With HSE06@PBE, we obtain for a two-dimensional structure of platinic oxide (+1.6% biaxial strain in its plane) a calculated band gap of 3.1 eV.

Calculations on Sm₂Cu₉Mn₃P₇ (samarium copper manganese phosphide) (space group Pm) with PBE yield a formation energy of -0.5 eV/atom.

Calculations on Li₂PdO₂ (lithium palladium oxide) (space group Immm) (+3% biaxial strain in the (100) plane) with B3LYP+D3(BJ) yield a calculated band gap of 3.3 eV.

Calculations on AsGaB₂N₄ (space group Pm) with MACE-MPA-0 (machine-learned potential) yield a volume of 9 Å³/atom.

When AlN (F-43m) is measured, the highest zone-centre phonon is 646 cm⁻¹ (film, infrared spectroscopic ellipsometry). With PET-OMat-S (machine-learned potential), we obtain for wurtzite aluminium nitride (+1% uniaxial strain along [0001]) (remark: without LO-TO splitting) a highest zone-center phonon frequency of 699 cm-1.

Measurements on RbF (Fm-3m) find an electronic permittivity of 1.9 (table mostly at 300 K). Measurements on RbF (rocksalt, Fm-3m) find a refractive index of 1.39 (single crystal). Calculations on rubidium fluoride (space group F-43m) with PBEsol yield a mean electronic relative permittivity of 1.842, a long-wavelength refractive index (mean over directions) of 1.357 and a birefringence (extraordinary less ordinary index) of 0.000.

Calculations on Zn₂InSc₃O₈ (zinc indium scandium oxide) (space group R-3m) with MACE-MPA-0 (machine-learned potential) yield a lowest optical phonon at the zone centre (negative if imaginary) of 90.42 cm⁻¹.

When NbN (hexagonal epsilon-NbN, P63/mmc) is measured, the bulk modulus is 373.3 GPa (ceramic, 300 K, ultrasonic interferometry). With PET-MAD-S 1.6 (machine-learned potential), we obtain for δ′-niobium(III) nitride (space group P6₃/mmc) a bulk modulus of 238 GPa.

With PBE, we obtain for YMo2Co10 (space group Immm) a formation energy of 0.0 eV/atom.

With PW91, we obtain for Mn2PI (space group P-6m2) (remark: not the ground state) a formation energy of -0.2 eV/atom.

Calculations on Ge7Si3 (space group R3m) (at 1 GPa) with GFN1-xTB (tight binding) yield a volume of 23 Å³/atom.

Calculations on Nb2AsP (space group Imm2) with optB88-vdW (remark: doubtful) yield a density of states within about 0.2 eV of the Fermi level of 0.198 states/eV per atom.

With r2SCAN, we obtain for intermetallic AlZr (space group P-6m2) (remark: doubtful) a mean Fermi velocity of 3.563 10⁵ m/s.

Calculations on intermetallic Fe₃Ni₄ (space group C2/m) (-3% biaxial strain in the (100) plane) with EAM (force field) yield an energy relative to the unstrained cell of 27.88 meV/atom and a mean in-plane stress, positive in tension of -14.78 GPa.

With LDA, we obtain for InGa₃O₆ (indium gallium oxide) (space group R3) (+1% biaxial strain in the (0001) plane) a mean electron effective mass of 0.21 m_e.

Calculations on PtCoNi₂Si₂ (platinum cobalt nickel silicide) (space group P3m1) with PBE yield a calculated band gap of 0.0 eV.

Calculations on Sr3ZrSn2O9 (space group Cmmm) (+2% biaxial strain in the (010) plane) with PET-OMAD-S (machine-learned potential) yield an energy relative to the unstrained cell of 9.609 meV/atom and a mean in-plane stress, positive in tension of 5.447 GPa.

Calculations on Al₄C₂Si (space group R3m) with PET-MAD-S 1.6 (machine-learned potential) yield an elastic constant C44 of 18.19 GPa.

Calculations on Al₄P₂AsN (space group Pmm2) (at 1.5 GPa) with PET-OMat-S (machine-learned potential) yield a volume of 18 Å³/atom.

Calculations on intermetallic Ir₆Pt (space group R-3m) (-0.5% uniaxial strain along [0001]) with PBE yield a density of states within about 0.2 eV of the Fermi level of 1.085 states/eV per atom, an energy relative to the unstrained cell of 0.601 meV/atom and a uniaxial stress, positive in tension of -2.650 GPa.

Calculations on GeBi2Sb2Te7 (space group P-3m1) (+1% biaxial strain in the (0001) plane) with rev-vdW-DF2 yield a volume of 33 Å³/atom.

With PBE, we obtain for FeNiSi₂O₆ (space group R-3) (-1% biaxial strain in the (0001) plane) a net magnetic moment of 0.6 μB/atom.

With r2SCAN, we obtain for LiBiSn2O6 (space group R3) (remark: doubtful: it includes the strain energy of another functional's geometry) a formation energy of -1.8 eV/atom.

With r2SCAN, we obtain for SnGe (space group Pmna) (-0.5% biaxial strain in the (001) plane) a lattice constant a of 4.293 Å, a lattice constant b of 8.675 Å, a lattice constant c of 6.125 Å, a density of 5.572 g/cm³, a mean distance to the nearest neighbour of 2.565 Å and a shortest distance from Sn to its first shell of neighbours of 2.648 Å.

Calculations on Ni₂GeSi (space group Pmc2₁) with PBEsol yield a formation energy of -0.4 eV/atom.

Calculations on Ba2PbTiO6 (space group Fm-3m) with PBE yield a formation energy of -2.4 eV/atom.

With LAK, we obtain for AgInPCl (space group P3m1) (+4.5% biaxial strain in the (10-10) plane, other dimensions held) a calculated band gap of 1.2 eV.

Measurements on Fe0.5Pd0.5 (alloy, Fm-3m) find a saturation moment per atom of 1.604 μB. With vdW-DF-C09, we obtain for iron palladium (space group P3m1) a net magnetic moment of 1.6 μB/atom.

Calculations on indium metal (space group C2/m) with r2SCAN (remark: doubtful: it includes the strain energy of another functional's geometry) yield an energy relative to the Pm-3m structure of -45.84 meV/atom.

Calculations on Hf₃NbN₂ (hafnium niobium nitride) (space group Amm2) with TPSS yield a density of states within about 0.2 eV of the Fermi level of 0.378 states/eV per atom.

With PBE, we obtain for CuPt-type InAlP₂ (remark: without LO-TO splitting) a highest zone-center phonon frequency of 409 cm-1.

With GLLB-SC, we obtain for LiC (space group Immm) (+2% biaxial strain in the (001) plane, other dimensions held) (remark: doubtful) a hole mass (harmonic mean over directions) of 2.294 m_e.